Calculated properties

Formula, Space group, Case, Theory, Average volume per atom [Å3/atom], expt.
LaCu₁₂Be, "Fm3̄c, #226", -, r2SCAN+rVV10, 13.0, -
HfTi₂O₆, "P4₂/mnm, #136", -, r2SCAN+rVV10, 11.0, -
AgMgPtO₄, "Imma, #74", -, DFT-r2SCAN, 12.3, -
yttrium platinum antimonide (YPtSb), "P6₃mc, #186", no spin, DFT-PBE, 23.8, YPtSb (F-43m): volume 23.05 Å³/atom (diffraction)
Sc₃Sn, "Pm3̄n, #223", -, DFT-r2SCAN, 22.9, -
alpha-cesium orthomolybdate, -, -, r2SCANh, 23.1, volume 23.15 Å³/atom (diffraction)
Rb₂AgIrCl₆, "Fm3̄m, #225", -, r2SCAN+rVV10, 25.0, -
LiCoAl₂, "Fm3̄m, #225", -, DFT-r2SCAN, 12.3, -
NaVWO₆, "P3, #143", -, DFT-r2SCAN, 12.5, -
Be3P2, P42/nmc, -, r2SCAN+rVV10, 13.2, -
Ba₂SrPuO₆, "P2₁/c, #14", -, DFT-r2SCAN, 17.1, -
Li5ZrN3, Imm2, -, DFT-r2SCAN, 10.4, -
Ba2MgH6, P-3m1, -, DFT-r2SCAN, 14.1, -
Pm₄Bi₂O₉, "C2/m, #12", -, DFT-r2SCAN, 15.3, -
CsCo2Se2, I4/mmm, -, r2SCAN+rVV10, 22.7, -
ThPSe, "P4/nmm, #129", -, DFT-r2SCAN, 23.5, -
Hf₂Re₃Ir, "P6₃/mmc, #194", -, DFT-r2SCAN, 16.9, -
CeCdF₆, "Pmn2₁, #31", -, DFT-r2SCAN, 12.8, -
Mn₃GeN, "Cmcm, #63", -, DFT-PBE, 11.3, -
BaMnFeAs₂, "I4̄m2, #119", -, DFT-PBEsol, 19.8, -
K₂Li₃Mn₃O₈, "C2, #5", -, r2SCAN+U, 14.6, -
Sr2NiIrO6, C2/m, -, DFT-r2SCAN, 12.1, -
CdPdF₄, "I4/mcm, #140", -, DFT-r2SCAN, 13.1, -
Ti₂RuO₆, "P4₂/mnm, #136", -, r2SCAN+U, 10.6, -
K₃Ni₂Cl₂F₅, "I4/mmm, #139", -, r2SCAN+U, 16.4, -
YCuAsP, "P4/nmm, #129", -, DFT-r2SCAN, 17.8, -
Pt3CuB, P-62m, -, DFT-r2SCAN, 13.6, -
TaReCoGe, F-43m, -, DFT-r2SCAN, 14.3, -
LiB6C, Amm2, -, DFT-r2SCAN, 7.4, -
AuIn₃Bi, "P4/nmm, #129", -, DFT-r2SCAN, 27.0, -
NpMnB₄, "Pbam, #55", -, DFT-r2SCAN, 9.9, -
carborundum (SiC), "Pbam, #55", -, DFT-r2SCAN, 10.5, SiC (R3m): volume 10.33 Å³/atom (diffraction)